DFT results

Formula & Symmetry & System & measured & Method & Remark & ω_max(Γ) [cm-1] \\
\hline
As1 Ga4 P2 Sb1 & Cm & - & - & DFT (PBEsol) & without LO-TO splitting & 348 \\
layered alpha-lithium aluminate & - & -0.5% isotropic strain within the (0001) plane & - & rigid-ion Morse (force field) & without LO-TO splitting & 854 \\
VN (vanadium nitride) & P6₃/mmc & -0.5% isotropic strain within the (0001) plane & - & PET-OMat-S (machine-learned potential) & without LO-TO splitting & 676 \\
zinc blende aluminum phosphide & F4̄3m & - & zone-centre TO phonon 54.6 meV (300 K) & DFT (PBEsol) & without LO-TO splitting & 434 \\
Ge2 Si3 Sn1 & P3m1 & - & - & DFT-LDA & without LO-TO splitting & 470 \\
Ni1 Zn1 Zr6 & Pm3̄ & - & - & PET-OMat-S (machine-learned potential) & without LO-TO splitting & 224 \\
Ga1 N2 Y1 & P3m1 & - & - & DFT (PBEsol) & without LO-TO splitting & 629 \\
Ni3 Pd1 & Cmmm & - & - & PET-OMat-S (machine-learned potential) & without LO-TO splitting & 288 \\
CdO (cadmium oxide) & - & two-dimensional structure, at the lattice parameters of SnO & - & MACE-MPA-0 (machine-learned potential) & without LO-TO splitting & 451 \\
Al4 As1 P3 & I4̄2m & - & - & DFT (PBEsol) & without LO-TO splitting & 428 \\
Al3 La1 Li2 & P6/mmm & - & - & DFT (PBEsol) & without LO-TO splitting & 492 \\
Al2O3 & R3m & +0.75% biaxial strain in the (0001) plane & unstrained Al2O3 (corundum, R-3c): highest zone-centre phonon 751 cm⁻¹ (ceramic, Raman backscattering) & rigid-ion Morse (force field) & without LO-TO splitting & 877 \\
Hf1 N2 Ti1 & P4/mmm & -1% isotropic strain within the (001) plane & - & PET-OMAD-S (machine-learned potential) & without LO-TO splitting & 594 \\
rock-salt PbTe & Fm-3m & +0.5% biaxial strain in the (001) plane & unstrained PbTe (rocksalt, Fm-3m): highest zone-centre phonon 25.81 cm⁻¹ (single crystal, 100 K, inelastic neutron scattering) & DFT (PBEsol) & without LO-TO splitting & 45 \\
ZrTiO₄ (zirconium titanate) & P4̄m2 & at p = 2.5 GPa & ZrTiO4 (zirconium titanate, Zr/Ti disordered, Pbcn) at ambient pressure: highest zone-centre phonon 790 cm⁻¹ (powder, Raman spectroscopy) & PET-OMat-S (machine-learned potential) & without LO-TO splitting & 662 \\
Cd3 Mg3 P4 & P4̄2m & - & - & PET-OMat-S (machine-learned potential) & without LO-TO splitting & 323 \\
Sc3In2N5 & I4/mmm & +0.5% biaxial strain in the (001) plane & - & PET-MAD-S 1.6 (machine-learned potential) & without LO-TO splitting & 626 \\
Al1 Ga5 N6 & Cm & - & - & PET-OMAD-S (machine-learned potential) & without LO-TO splitting & 713 \\
Ge1 Si1 & R3m & +1.6% isotropic strain within the (0001) plane & Si0.5Ge0.5 (diamond-type random alloy, Fd-3m): highest zone-centre phonon 490 cm⁻¹ (film, 300 K, Raman scattering) & DFT (PBEsol) & without LO-TO splitting & 443 \\
Al1 Na1 O4 Si1 & P6₃ & - & - & SevenNet-l3i5 (machine-learned potential) & without LO-TO splitting & 1103 \\
Cd1 Ga1 In1 O4 & R3m & - & - & SevenNet-l3i5+D3(BJ) (machine-learned potential) & without LO-TO splitting & 597 \\
sphalerite-type cadmium telluride & - & +2.4% isotropic strain within the (001) plane & unstrained CdTe (F-43m): highest zone-centre phonon 141 cm⁻¹ (Raman scattering) & PET-OMAD-S (machine-learned potential) & without LO-TO splitting & 140 \\
Ge7 Si1 & P3m1 & -1.5% uniaxial strain parallel to [0001] & - & DFT-LDA & without LO-TO splitting & 393 \\
Zn2 Zr1 & Fd3̄m & at the lattice parameters of TaZn₂ & - & DFT (PBE) & without LO-TO splitting & 325 \\